Hf₂Ge (I4/mcm, No. 140) by the Boltzmann equation for a metal (on r2SCAN's electron-phonon coupling, with PBEsol's spin-orbit correction) => electron MFP at 300 K (r²SCAN, incl. SOC correction if any) 9.3 nm, phonon-limited electrical resistivity at 300 K 24.00 μΩ·cm, 300 K resistivity of 8-nm-wide square nanowires from r2SCAN, corrected for spin-orbit interaction where applicable 21.1 μΩ·cm, Drude relaxation time at 300 K (r2SCAN, with any spin-orbit correction) 14.6 fs, r2SCAN electrical resistivity anisotropy ratio (max/min, including any SOC correction) 2.57, phonon-limited resistivity at 300 K along the most conductive direction (r2SCAN, with any spin-orbit correction) 14.22 μΩ·cm; vs experiment: resistivity 40 μΩ cm (polycrystal, 293 K, four-probe)
double perovskite Ca₂MgWO₆ (113̄) surface by r2SCAN+rVV10 => E_surf 1.51 J m⁻²